As measured, CaMoO4 (I41/a) has a volume of 12.99 Å³/atom (298 K, diffraction). Within HSE06, powellite (CaMoO4) is found to have a volume of 13.1 Å³/atom.

LiY2RuO6 (space group P2_1/c) was studied in MACE-MPA-0 (machine-learned potential), where its energy of formation equals -2.59 eV/atom.

wurtzite-stannite MgCu2SiSe4 (+1% strain applied along the [010] axis) was studied in r2SCAN, where its calculated smallest direct gap equals 1.329 eV.

Ta3Ti2W3 (space group Immm) (+1.6% uniaxial strain along [001]) was studied in WC, where its density of states within about 0.2 eV of the Fermi level equals 1.065 states/eV per atom.